We ran HSE06+BSE on C$_8$H$_{14}$O$_4$ (space group P1) and found that its binding energy of the lowest Q = 0 exciton is 4.088 eV, its E$_X$ (lowest bright state) is 5.896 eV and its n(589 nm) with excitonic effects is 1.648.
We ran HSE06+BSE on ScF$_3$ (space group P6$_3$/mmc) and found that its binding energy of the lowest Q = 0 exciton is 1.418 eV, its E$_X$ (lowest bright state) is 6.205 eV and its n(589 nm) with excitonic effects is 1.868. When ScF3 (Pm-3m) is measured, the refractive index is 1.4 (single crystal, refractometry at 589 nm).
When MnMgRb$_2$F$_6$ (space group P4/mmm) ((001) biaxial strain, ε = +1%) is calculated with HSE06+BSE (remark: not the ground state), the binding energy of the lowest Q = 0 exciton is 2.027 eV and the n(589 nm) with excitonic effects is 1.469.
When LuInCl6 (space group C2/c) is calculated with HSE06+BSE (remark: doubtful), the binding energy of the lowest Q = 0 exciton is 1.271 eV, the E$_X$ (lowest bright state) is 4.308 eV and the n(589 nm) with excitonic effects is 1.900.
We ran HSE06+BSE on YMg$_2$AsO$_6$ (space group R3) (ordering with R3 symmetry, 46% of pairs unlike) and found that its binding energy of the lowest Q = 0 exciton is 0.663 eV, its E$_X$ (lowest bright state) is 5.326 eV and its n(589 nm) with excitonic effects is 1.951.
When CBrN (space group R3m) is calculated with HSE06+BSE, the binding energy of the lowest Q = 0 exciton is 2.873 eV, the E$_X$ (lowest bright state) is 4.140 eV and the n(589 nm) with excitonic effects is 1.794.
We ran HSE06+BSE on fcc Rn and found that its binding energy of the lowest Q = 0 exciton is 1.140 eV, its E$_X$ (lowest bright state) is 4.932 eV and its n(589 nm) with excitonic effects is 1.716.
We ran G0W0+BSE on CdZrSi2O7 (space group C2) (-1.5% uniaxial strain along [100]) and found that its binding energy of the lowest Q = 0 exciton is 0.602 eV, its E$_X$ (lowest bright state) is 5.943 eV and its n(589 nm) with excitonic effects is 1.839.
We ran HSE06+BSE on TiFeLaBaO$_6$ (space group I$\bar{4}$) (remark: not the ground state; doubtful) and found that its binding energy of the lowest Q = 0 exciton is 0.374 eV.
When C$_4$H$_5$IN$_2$O (space group P$\bar{1}$) ((010) biaxial strain, ε = -1.5%) is calculated with HSE06+BSE, the binding energy of the lowest Q = 0 exciton is 1.752 eV, the E$_X$ (lowest bright state) is 3.919 eV and the n(589 nm) with excitonic effects is 1.882.
We ran HSE06+BSE on C$_2$H$_5$N$_3$O$_3$ (space group Cc) and found that its binding energy of the lowest Q = 0 exciton is 2.511 eV and its E$_X$ (lowest bright state) is 3.715 eV.
We ran G0W0+BSE on ordered Mo$_{0.75}$W$_{0.25}$O$_3$ (space group Cm) (+3% biaxial strain parallel to (001), zero out-of-plane strain) and found that its binding energy of the lowest Q = 0 exciton is 0.901 eV and its n(589 nm) with excitonic effects is 2.280.
When NiMg$_2$O$_3$ (space group P$\bar{3}$m1) is calculated with G0W0+BSE, the binding energy of the lowest Q = 0 exciton is 5.210 eV and the E$_X$ (lowest bright state) is 5.081 eV.
When ordered Sn$_{0.5}$Ge$_{0.5}$O$_2$ (space group I$\bar{4}$) is calculated with G0W0+BSE, the binding energy of the lowest Q = 0 exciton is 1.219 eV, the E$_X$ (lowest bright state) is 5.217 eV, the energy at which optical absorption first reaches 10 per micrometre is 5.163 eV, the reflectance R at λ = 589 nm is 6.332 % and the n(589 nm) is 1.673.
We ran HSE06+BSE on SnTi$_2$Ca$_2$O$_8$ (space group C2/m) and found that its binding energy of the lowest Q = 0 exciton is 1.111 eV, its E$_X$ (lowest bright state) is 3.874 eV and its n(589 nm) with excitonic effects is 2.138.
When cubic perovskite ZrCaO$_3$ is calculated with HSE06+BSE, the binding energy of the lowest Q = 0 exciton is 0.444 eV, the E$_X$ (lowest bright state) is 4.791 eV and the n(589 nm) with excitonic effects is 2.109. In the lab, ZrCaO3 (orthorhombic perovskite, Pnma) shows a refractive index of 2.06 (at 589 nm, greatest principal value).
When high quartz (SiO$_2$) is calculated with G0W0+BSE, the binding energy of the lowest Q = 0 exciton is 1.235 eV and the n(589 nm) with excitonic effects is 1.531. When SiO2 (P6222) is measured, the refractive index is 1.54 (high (β) quartz, at 589 nm, mean index, high-temperature form). When SiO2 (α-quartz, P3121) is measured, the exciton binding energy is 0.6 eV (single crystal, approximate, absorption edge minus first exciton peak).
We ran HSE06+BSE on UMgBa$_2$O$_6$ (space group Fm$\bar{3}$m) ((111) biaxial strain, ε = +1%) (remark: doubtful) and found that its binding energy of the lowest Q = 0 exciton is 1.614 eV.
We ran HSE06+BSE on MoZnO$_4$ (space group I4$_1$/a) and found that its binding energy of the lowest Q = 0 exciton is 0.545 eV and its n(589 nm) with excitonic effects is 2.390.
We ran HSE06+BSE on C6H5ClN2 (space group P-1) (at 6 GPa) and found that its binding energy of the lowest Q = 0 exciton is 0.689 eV and its E$_X$ (lowest bright state) is 2.554 eV.
We ran HSE06+BSE on SiCl$_3$ (space group R$\bar{3}$) (at 1 gigapascals) and found that its binding energy of the lowest Q = 0 exciton is 1.796 eV, its E$_X$ (lowest bright state) is 4.676 eV, its energy at which optical absorption first reaches 10 per micrometre is 4.819 eV, its reflectance R at λ = 589 nm is 8.725 % and its n(589 nm) is 1.838.
We ran G0W0+BSE on AlZn$_3$ScO$_6$ (space group R3m) and found that its binding energy of the lowest Q = 0 exciton is 0.554 eV, its E$_X$ (lowest bright state) is 3.593 eV and its n(589 nm) with excitonic effects is 1.925.
When CClP (space group I4mm) (at 1.5 GPa) is calculated with HSE06+BSE, the binding energy of the lowest Q = 0 exciton is 2.332 eV and the E$_X$ (lowest bright state) is 3.550 eV.
We ran G0W0+BSE on C14H24Pb2 (space group C2/m) and found that its binding energy of the lowest Q = 0 exciton is 2.108 eV, its E$_X$ (lowest bright state) is 5.893 eV and its n(589 nm) with excitonic effects is 1.688.
When alpha-cristobalite GeO$_2$ ((100) biaxial strain, ε = +2.4%) is calculated with HSE06+BSE, the binding energy of the lowest Q = 0 exciton is 1.052 eV and the n(589 nm) with excitonic effects is 1.727. As measured, unstrained GeO2 (amorphous) has a refractive index of 1.607 (at 589 nm).
We ran HSE06+BSE on ScNaAs$_2$O$_7$ (space group C2) and found that its binding energy of the lowest Q = 0 exciton is 1.054 eV, its E$_X$ (lowest bright state) is 4.798 eV and its n(589 nm) with excitonic effects is 1.881.
We ran G0W0+BSE on In$_2$O$_2$ClBr (space group Pmm2) and found that its binding energy of the lowest Q = 0 exciton is 0.453 eV, its E$_X$ (lowest bright state) is 4.186 eV and its n(589 nm) with excitonic effects is 1.923.
We ran HSE06+BSE on CH$_4$N$_2$Se (space group P2$_1$2$_1$2) (at 1 gigapascals) and found that its binding energy of the lowest Q = 0 exciton is 1.446 eV, its E$_X$ (lowest bright state) is 3.210 eV and its n(589 nm) with excitonic effects is 2.048.
When C$_4$H$_4$O$_2$ (space group P2$_1$) ((001) biaxial strain, ε = +2%) is calculated with G0W0+BSE, the binding energy of the lowest Q = 0 exciton is 2.920 eV, the E$_X$ (lowest bright state) is 5.363 eV and the n(589 nm) with excitonic effects is 1.587.
We ran HSE06+BSE on C4H8N2O3 (space group P21) (at 2 GPa) and found that its binding energy of the lowest Q = 0 exciton is 2.735 eV, its E$_X$ (lowest bright state) is 5.232 eV and its n(589 nm) with excitonic effects is 1.746.
We ran HSE06+BSE on C$_6$H$_4$F$_8$N$_2$O$_6$ (space group P$\bar{1}$) and found that its binding energy of the lowest Q = 0 exciton is 5.321 eV and its E$_X$ (lowest bright state) is 3.858 eV.
We ran HSE06+BSE on Be2BO3H (space group R-3c) (-3% biaxial strain in the (0001) plane) and found that its binding energy of the lowest Q = 0 exciton is 1.410 eV, its E$_X$ (lowest bright state) is 6.473 eV and its n(589 nm) with excitonic effects is 1.666.